r2SCAN gives Na₂MgGeO₄ [Pc, no. 7] a calculated bandgap of 4.0 eV.
Boltzmann equation in r²SCAN+rVV10, with Ag's mass set to 63.5 predicts that Ag2InGaTe4 [I-4] (temperature: 300, mass of: Ag, mass: 63.5) has a coherence fraction κC/(κP + κC) at 300 K from r2SCAN BTE calculations with one element's mass modified of 5.12 %, a four-phonon contribution to the total scattering rate of heat-carrying phonons at 300 K with one element's mass modified (BTE, r2SCAN) of 28.0 %, a mean free path Λ50 at which the normalized cumulative κ_lat reaches 0.5 (r²SCAN BTE, one element's mass modified, T = 300 K) of 47.7 nm, an a-axis lattice thermal conductivity κ_lat at 300 K with mass substitution on one element (r2SCAN, phonon BTE) of 1.89 W m-1 K-1, a κL along b at 300 K (r2SCAN, phonon BTE, modified mass for one element) of 1.89 W m-1 K-1 and a phonon thermal conductivity in the c direction at 300 K from the BTE with r2SCAN force constants and one element assigned a different mass of 1.74 W m-1 K-1.
r²SCAN+D4 predicts that Pt₂S₃ [R3̄m, no. 166] has a shear modulus μ of 37 GPa and a Young's modulus (Y) of 90 GPa.
r²SCAN+rVV10 predicts that Nb₂O₂(Se₂O₅)(SeO₃)₂ [P1, no. 1] has a net spin moment of 0.0 μB per atom.
r²SCAN+rVV10 gives CsMgP [P4/nmm, no. 129] a net spin moment of 0.0 μB per atom.
r²SCAN, from the elastic constants gives h-YInO₃ a longitudinal elastic wave velocity of the polycrystalline aggregate of 6.40 km s⁻¹, a shear-wave speed in the polycrystal of 3.29 km s⁻¹ and an elastic Debye temperature of 454 K.
HSE06 predicts that In₄Se₃ [Pnnm, no. 58] has a cell volume per atom of 29 Å3/atom.
r²SCAN, harmonic predicts that PtSi₂ [Pnnm, no. 58] has a minimum optical phonon frequency at q = 0 (r2SCAN, imaginary given as negative) of 94 cm^-1, a r2SCAN maximum zone-center phonon frequency without the nonanalytic correction of 454 cm^-1, a lowest wavenumber of the cell-doubling phonons calculated with r2SCAN (negative if imaginary) of 57 cm^-1, a most negative vibrational frequency with the r2SCAN meta-GGA (0 if all frequencies are real) of 0 cm^-1, a r²SCAN maximum phonon frequency ω_max of 454 cm^-1 and a ⟨ωph⟩ (r2SCAN) of 239 cm^-1.
r2SCAN gives Au₃Ge [I4/mmm, no. 139] a D_calc of 15.54 g/cc, an energy relative to competing phases of 137 meV/atom, a cohesive energy of the solid of 3.37 eV per atom and a Fermi-level density of states of 0.25 per eV per atom.
r2SCAN predicts that Ti₂WTc [Fm3̄m, no. 225] has a cell volume per atom of 15 Å3/atom.
r2SCAN gives the (112) surface of NbNiGe2 [P4/nmm] a work function Φ of 4.7 eV.
r²SCAN+rVV10 gives Sr₃Ag₂ [R3̄, no. 148] a cell volume per atom of 35 Å3/atom. Measurements on it find a volume of 35.54 Å³/atom (diffraction).
HSE06 predicts that BaCu₂Te₂ [Pnma, no. 62] has a calculated direct gap Eg^dir of 1.28 eV.
r2SCAN gives Na₂Mg₂(SO₄)₃ [C2/c, no. 15] a D_calc of 2.68 g/cc, an energy relative to competing phases of 0 meV/atom and a cohesive energy of the solid of 4.63 eV per atom.
HSE06 gives Ba₂In₂O₅ [Ima2, no. 46] a calculated direct gap Eg^dir of 2.29 eV, a D_calc of 6.36 g/cc and an energy relative to competing phases of -6 meV/atom. As measured, it has an optical gap of 2.94 eV (at an unstated temperature, by diffuse reflectance spectroscopy, on a polycrystal).
r²SCAN+rVV10 predicts that Y₃Te₄ [C2/m, no. 12] has a width of the transparency window above the lowest plasmon of 0.29 eV, a width of the energy window where the principal components of Re ε differ in sign of 0.00 eV, a C* (CIE L*C*h) of 9, a lightness L* of 60, an a* (+ red, − green) of -3 and a b* color value (+ yellow, − blue) of -9.